Task: estimate the GGA-PBEsol result for BeB2C2 (space group Pnnm).
Answer: cell volume per atom 7.4 Å³/atom

In experiments on BaAgP (P63/mmc), the volume is 25.76 Å³/atom (diffraction).
Q: What does r²SCAN give for BaAgP (space group P63/mmc)?
A: The cell volume per atom is 26.1 Å³/atom.

Task: estimate the r²SCAN result for monoclinic Zn2Hg2SeS2Te (space group Pm, monoclinic).
Answer: cell volume per atom 25.6 Å³/atom

Q: What does GGA-PBEsol give for Cs6OPo2 (space group P-3m1)?
A: The cell volume per atom is 42.6 Å³/atom.

Task: estimate the r²SCAN result for tetragonal ScPt2Ag (space group P4/mmm, tetragonal).
Answer: cell volume per atom 16.8 Å³/atom

Q: What does GGA-PBEsol give for monoclinic AgHgPO4 (space group Pc, monoclinic)?
A: The cell volume per atom is 15.4 Å³/atom.

Q: What does GGA-PBEsol give for tetragonal KAgC2 (space group P4/mmm, tetragonal) (-2.25% biaxial strain in the (110) plane)?
A: The cell volume per atom is 22.5 Å³/atom.

Q: What does r²SCAN give for trigonal BaSrSeSO8 (space group P3m1, trigonal)?
A: The cell volume per atom is 17.8 Å³/atom.